PBEsol run on Ge4La3Pd4 [C2/m, No. 12] finished: electronic DOS in a window of about ±0.4 eV centered on the Fermi energy = 0.661 states/eV per atom
DD-RSH-CAM run on copper(II) metasilicate [Pmma, No. 51], point defect Sc_{Cu}, 25% Sc (remark: not the ground state; doubtful) finished: calculated largest spacing between adjacent energy levels near the Fermi level = 3.865 eV [experiment: undoped CuSiO3 (dehydrated dioptase, R-3): band gap = 3.52 eV (powder, 300 K, UV-VIS reflectance)]
HSE06 run on tin(IV) oxide [I41/amd, No. 141] (remark: doubtful) finished: directionally averaged hole effective mass (harmonic mean) = 3.220 mₑ
WC run on Al4Sc3Y [Im-3m, No. 229] (remark: doubtful: it includes the strain energy of another functional's geometry) finished: E_mix (ref. YAl and ScAl, both Pm-3m) = 28.46 meV per atom
HISS run on Br4Cl2RuTl2(110) surface [C2/m, No. 12], 11.3 Å film finished: calculated VBM–CBM gap = 2.0 eV
BEEF-vdW run on CaSi2SrZn2(11-20) surface [P-3m1, No. 164], 8.4 Å film finished: CBM depth below vacuum = 3.3 eV
r²SCAN run on CaO6PdSe(11-20) surface [P312, No. 149], 7.5 Å film finished: ionisation energy = 6.5 eV
rVV10 run on CaGe2As2 [R-3m], sheet, 3 layers finished: energy of cleavage = 0.8 J/m²
r²SCAN run on B2 CdLu(110) surface, 12.8 Å film finished: calculated VBM–CBM gap = 0.0 eV
LDA run on PbSn5Te6(010) surface [C2/m, No. 12], 13.4 Å film finished: CBM depth below vacuum = 4.4 eV
PBEsol run on InPd2Sr [R-3m, No. 166] (remark: without LO-TO splitting) finished: ω_max(Γ) = 191 cm-1
mBEEF run on Ba8Sb3AsH4 [I4mm] (remark: doubtful: it includes the strain energy of another functional's geometry) finished: E_mix (ref. Ba2SbH and Ba2AsH, both P4/nmm) = 5.448 meV per atom